BiAgSeTe in R3m, No. 160, -2.4% biaxial strain in the (11-20) plane / HSE06@PBE / theoretical smallest direct gap 1.418 eV
Zn2MgO3 in Cm, No. 8, +1% biaxial strain in the (010) plane / HSE06@PBE / theoretical smallest direct gap 3.074 eV [experimental value: Zn2MgO3 (alloy, P63mc): band gap = 3.99 eV (film, optical transmission)]